r2SCAN meta-GGA gives rhombohedral C4HfTi2W [R-3m] a density of electronic states g(E) within roughly 0.4 eV on either side of the Fermi level of 0.256 states/eV per atom. BLYP gives tetragonal MgTiZn2 [P4/mmm] a density of electronic states g(E) within roughly 0.4 eV on either side of the Fermi level of 0.593 states/eV per atom. HISS predicts that a (100)-cut slab of MoTa3 (about 9 Å thick ({110} on the underlying cubic axes), with W for the outermost Mo) has a calculated band gap of 0.00 eV. r2SCAN meta-GGA gives O substituting for N (site 2 of 2) in triclinic MgNSc3 [P1] (1 in 6) a lattice parameter a of 3.218 Å, a lattice constant b of 5.586 Å, a c-axis lattice parameter of 10.70 Å, an average nearest-neighbor distance at the 6-coordinate dopant site of 2.254 Å and a volumetric strain based on volume per atom of -0.312 %. HSE06 hybrid DFT gives tetragonal Ni2RuW [P4/mmm] a density of electronic states g(E) within roughly 0.4 eV on either side of the Fermi level of 0.496 states/eV per atom. DFT (PBEsol) predicts that P substituting for N in hexagonal AlN2Sc3 [P63/mmc] (1 in 16) has a substitution energy of 3.06 eV. r2SCAN meta-GGA predicts that the (101) surface of CoPd4Al5 [P4/mmm] (11.6 Å film) (remark: doubtful) has a surface energy of 2.02 J/m2. r2SCAN+D4+SOC predicts that a neutral Ca vacancy in Ca2LaN2 [R-3m] (35-atom cell) has a density of electronic states g(E) within roughly 0.4 eV on either side of the Fermi level of 0.174 states/eV per atom. DFT (PBEsol) predicts that a (101) film of Sc3Ru2Pt (about 12 Å thick ({310} on the underlying cubic axes), with Co for the outermost Ru) has an average nearest-neighbor distance of 2.643 Å, a distance between the outermost atomic planes of 10.86 Å and a shortest interatomic distance between a substituted site and the remainder of the film of 2.422 Å. vdW-DF-C09 predicts that neutral antisite Zr on the Hf sublattice in orthorhombic Bi4HfZr3 [Pmmn] (32-atom cell) has a density of electronic states g(E) within roughly 0.4 eV on either side of the Fermi level of 0.599 states/eV per atom. r2SCAN meta-GGA gives Sn substituting for In in rhombohedral AgCl6InLi2 [R3] (1 in 4) a total magnetization of the cell of 1 Bohr magnetons and a highest spin moment of any atom of 0.284 Bohr magnetons. PET-OMAD-S (machine-learned potential) predicts that monoclinic Cd3S2Se3TeZn3 [Pm] has a formation enthalpy of -0.59 eV atom⁻¹. SevenNet-0 (machine-learned potential) predicts that a neutral Co vacancy in tetragonal CaCo4P2 [P42/mnm] (28-atom cell, from the pure elements) has a formation energy of 1.04 eV. DFT (PBEsol) predicts that an orthorhombic IrNb(001) slab [Pmma] (4.8 Å film) has an average nearest-neighbor distance of 2.657 Å, a geometric slab thickness excluding atomic radii of 2.589 Å and a smallest interatomic separation of 2.657 Å. When undoped LaNO2Zr (Pnma) is measured, the band gap is 2.8 eV. r2SCAN meta-GGA predicts that C substituting for N in perovskite LaNO2Zr (1 in 8) (remark: doubtful) has a calculated largest spacing between adjacent energy levels near the Fermi level of 1.232 eV. DFT-LDA predicts that rhombohedral CdHg3Se3Te [R3m] (remark: doubtful: it includes the strain energy of another functional's geometry) has a formation enthalpy of -0.22 eV atom⁻¹. DFT-LDA predicts that Ta substituting for vanadium (next to 12 Co) in monoclinic Co7V3 [C2/m] (1 in 9) has a density of electronic states g(E) within roughly 0.4 eV on either side of the Fermi level of 1.012 states/eV per atom. r2SCAN meta-GGA gives a trigonal F6KLiRh(11-20) slab [P312] (10.5 Å film) a CBM depth below vacuum of 7.00 eV. r2SCAN+rVV10 predicts that a tetragonal FeTi4(100) slab [I4/m] (14.1 Å film) has a WF of 3.85 eV. HSE06 hybrid DFT predicts that an orthorhombic AgAlS2(100) slab [Pna21] (13.2 Å film) has an ionization potential (IP) of 6.64 eV. optB86b-vdW predicts that Ag6InSb [I4/mmm] has a density of electronic states g(E) within roughly 0.4 eV on either side of the Fermi level of 0.273 states/eV per atom. DFT (PBEsol) predicts that monoclinic C4HfMoNb2 [C2/m] has a lowest q = 0 optical phonon frequency ν_opt (minus sign if imaginary) of 51.29 cm^-1. OFR2 gives Pt7Ag5 [Pmm2] a density of electronic states g(E) within roughly 0.4 eV on either side of the Fermi level of 0.755 states/eV per atom. r2SCAN meta-GGA gives a neutral Si interstitial in tetragonal Pt7Si2Zn [I4/mmm] (30-atom cell) a maximum host-atom displacement of 0.136 Å. PET-OMat-S (machine-learned potential) gives tetragonal Al4GaN5 [I4/m] a C44 of 254.9 GPa, a polycrystalline Poisson's ratio ν (Hill average) of 0.222, a speed of sound (longitudinal, polycrystalline) of 10.32 km/s, an isotropic aggregate VS of 6.170 km/s and a Debye temperature ΘD from the average sound velocity of 989.1 K. DFT (PBEsol) gives Lu substituting for Ti (site 3 of 3) in Ba2Ti6O13 [C2/m] (1 in 12) a density of electronic states g(E) within roughly 0.4 eV on either side of the Fermi level of 0.295 states/eV per atom. DFT (PBEsol) predicts that LaAg3Zn2 [P63/mmc] has a lowest q = 0 optical phonon frequency ν_opt (minus sign if imaginary) of 29.03 cm^-1. HSE03 gives a (11-20)-cut slab of IrLaZn (about 11 Å thick, with Ru for the outermost Ir) a calculated band gap of 0.00 eV. r2SCAN meta-GGA gives a neutral Co vacancy (site 2 of 2) in tetragonal Co2IrRh [I-4m2] (36-atom cell, from the pure elements) a formation energy of 1.63 eV. As measured, undoped GaP (F-43m) has a band gap of 2.2 eV (surface-barrier photoresponse). HSE06 hybrid DFT gives Se substituting for P in tetragonal GaP [P42/mnm] (1 in 16) a calculated largest spacing between adjacent energy levels near the Fermi level of 1.727 eV and a calculated energy gap between occupied and unoccupied states of 0.000 eV. DFT (PBEsol) gives rhombohedral In2Se6Zn3 [R3] a lattice parameter a of 6.928 Å, a c-axis lattice parameter of 19.77 Å, a volumetric mass density of 5.454 g/cm3, an average nearest-neighbor distance of 2.464 Å and a mean bond length at the In site for 4-fold coordination of 2.595 Å. DFT (PBEsol) predicts that rhombohedral Al2Co3Ga2 [R-3m] has a formation enthalpy of -0.41 eV atom⁻¹.